Simulation summary

Crystal; Space group; System; lab value; Method; Remark; Highest zone-center phonon frequency [cm⁻¹]
MgZnNF; P-6m2; -3% (0001) biaxial strain, out-of-plane dimension fixed; -; SevenNet-0 (machine-learned potential); without LO-TO splitting; 479
Pt6SiGe2; P-6; -; -; PET-OMat-S (machine-learned potential); without LO-TO splitting; 350
MgCdZnSe3; P3m1; -; -; DFT (PBEsol); without LO-TO splitting; 298
Zn2SSe; P3m1; -; -; DFT (PBE); without LO-TO splitting; 285
tetragonal zirconium dioxide; -; -; highest zone-centre phonon = 648 cm⁻¹ (tetragonal, powder, Raman spectroscopy); SevenNet-l3i5 (machine-learned potential); without LO-TO splitting; 637
RuNiSi4; R-3m; -; -; MACE-MPA-0 (machine-learned potential); without LO-TO splitting; 343
Ga6P5As; R3; -; -; GFN1-xTB (tight binding); without LO-TO splitting; 330
ScGaN2; P3m1; -; -; PET-OMAD-S (machine-learned potential); without LO-TO splitting; 624
SnCdS2; P4/mmm; -; -; PET-OMAD-S (machine-learned potential); without LO-TO splitting; 195
CdZnTe2; P3m1; -0.5% biaxial strain parallel to (0001); -; DFT (PBE); without LO-TO splitting; 165
Hg2AsBr; P3m1; -; -; MACE-MPA-0 (machine-learned potential); without LO-TO splitting; 186
potassium phosphide; P63/mmc; -; -; DFT (PBE); without LO-TO splitting; 165